crystal	space group	case	experiment	method	remark	result
Y5Ir2(001) surface	C2/c	film 7.1 angstroms in thickness	-	LDA	doubtful: it includes the strain energy of another functional's geometry	E_surf 1.5 J/m^2
Ge6SSe3Te2	P1	neutral Ge on the Se site (site 1 of 3), 36-atom cell, chemical potentials of the pure elements	-	HSE	doubtful: it includes the strain energy of another functional's geometry	E_form 1.5 eV
Pd5Au(010) surface	Cmmm	film 11.7 angstroms in thickness	-	PET-OMat-S (machine-learned potential)	-	E_surf 1.5 J/m^2
TiTa2WN4(11-20) surface	P3m1	film 5.8 angstroms in thickness	-	GGA-PBEsol	-	calculated band gap 0.0 eV
K3PdH5	P4/mbm	Sr at the K position (10-fold site), 1-in-12 replacement	-	r²SCAN+D3(BJ)-ATM	doubtful: the moment doesn't fit the electron count, so bands are partly filled on this k-mesh	total spin magnetic moment of the cell 0.524 Bohr magnetons; largest local spin magnetic moment μ_spin 0.024 Bohr magnetons
Sc4SiSe3(100) surface	I4/mmm	film 5.4 angstroms in thickness	-	HSE	doubtful	density of states within about 0.2 eV of the Fermi energy 0.350 states/eV per atom
K3Au3As2	R-3m	neutral Au-on-As antisite, 32-atom cell, from the pure elements	-	r²SCAN	-	E_form 1.7 eV
CdHgS2	I-42d	neutral S vacancy, 32-atom cell	-	GW (G₀W₀@r²SCAN)	-	calculated widest DOS gap near the Fermi level EF 1.602 eV; calculated energy of the lowest unoccupied state relative to the highest occupied state 1.602 eV
ordered Hf0.75Zr0.25S1.25Te0.75	Pm	neutral missing S atom (site 2 of 5), 24-atom cell, chemical potentials of the pure elements	-	BEEF-vdW	doubtful: it includes the strain energy of another functional's geometry	E_form 3.9 eV
Sc2Te3(11-20) surface	R-3	film 14.1 angstroms in thickness	-	r²SCAN	-	CBM depth below vacuum 4.9 eV
Sc4PdNi2Zn(10-10) surface	R-3m	film 5.2 angstroms in thickness	-	HSE	-	calculated band gap 0.0 eV
1T-VS2	P-3m1	Mo at the vanadium position, 1-in-9 replacement	-	r²SCAN	-	density of states within about 0.4 eV of the Fermi energy 0.464 states/eV per atom; spin polarisation of the electronic states near the Fermi level 42.21 %; total spin magnetic moment of the cell 4.077 Bohr magnetons; largest local spin magnetic moment μ_spin 0.692 Bohr magnetons
FeCoGa2	P4/mmm	neutral missing Fe atom, 32-atom supercell	-	r²SCAN	doubtful	mean outward relaxation of the nearest neighbours around the defect -0.118 Å; max. displacement of host atoms 0.175 Å
FeCoTe4	P2/m	-	-	HSE12	-	net magnetic moment μ 0.4 μ_B/atom
BaRu2Ge2(100) surface	Fddd	film 6.3 angstroms in thickness	-	AM05	doubtful: it includes the strain energy of another functional's geometry	E_surf 1.4 J/m^2
Sn2NiF6	P-3	-	-	GGA-PBEsol	-	formation enthalpy -2.0 eV per atom
CsCuBr3	I4/mmm	neutral missing Br atom (site 2 of 2), 30-atom cell, chemical potentials of the pure elements	-	r²SCAN	-	E_form 0.8 eV
NbRh	-	(101)-oriented film, thickness ≈ 11 Å	-	r²SCAN	-	density of states within about 0.2 eV of the Fermi energy 0.671 states/eV per atom
MgPd2(001) surface	Pnma	film 12.2 angstroms in thickness	-	HSE	doubtful: it includes the strain energy of another functional's geometry	E_surf 1.4 J/m^2
Zr2TiIn	P4/mmm	Nb at the Zr position, 1-in-16 replacement	-	r²SCAN	-	ΔE_sub 0.4 eV
Zr2TiAu	P4/mmm	-	-	PET-OMAD-S (machine-learned potential)	-	min. optical phonon freq. at Γ (imag. as negative) 86.62 1/cm
VPd12Ag3	P4/mmm	neutral missing Ag atom (site 2 of 2), 32-atom cell, chemical potentials of the pure elements	-	SevenNet-0 (machine-learned potential)	-	E_form 1.2 eV
TiV2N(100) surface	P4/nmm	film 9.0 angstroms in thickness	-	rev-vdW-DF2	doubtful: it includes the strain energy of another functional's geometry	E_surf 2.9 J/m^2
YScSn(100) surface	P4/nmm	film 10.9 angstroms in thickness	-	r²SCAN	-	vacuum work function 3.4 eV
TlSnGaF6	P3	Ag at the Sn position, 1-in-6 replacement	-	DD-PBE0	-	calculated energy of the lowest unoccupied state relative to the highest occupied state 3.656 eV; total spin magnetic moment of the cell 1 Bohr magnetons; largest local spin magnetic moment μ_spin 0.247 Bohr magnetons
RuNi4(010) surface	Immm	film 3.5 angstroms in thickness	-	GGA-PBEsol	-	vacuum work function 5.1 eV
Sc3CuAl2	P4/mmm	-	-	GGA-PBEsol	-	single-crystal elastic constant C33 103.7 GPa; single-crystal elastic constant C44 79.08 GPa; Poisson's ratio (Voigt–Reuss–Hill average) 0.272; longitudinal wave speed cL in a polycrystal 6.188 km s⁻¹; isotropic aggregate VS 3.463 km s⁻¹; Debye temperature from elastic constants 436.7 K
LaPtGa3(100) surface	I4mm	film 8.7 angstroms in thickness	-	HSE	-	density of states within about 0.2 eV of the Fermi energy 0.485 states/eV per atom
Sr2Ir3CuGa4	P-4m2	-	-	PET-MAD-S 1.6 (machine-learned potential)	-	formation enthalpy -0.6 eV per atom
ScPt2Ge	Cmcm	-	-	GGA-PBEsol	-	bulk elastic modulus 177 GPa
NaSrAs	F-43m	-	-	optB88-vdW	-	calculated band gap 1.3 eV
Sc2GeO5	I41/amd	-	Sc2GeO5 (C2/c): volume 12.69 Å³/atom (diffraction)	GGA-PBEsol	-	V/N 13 Å3/atom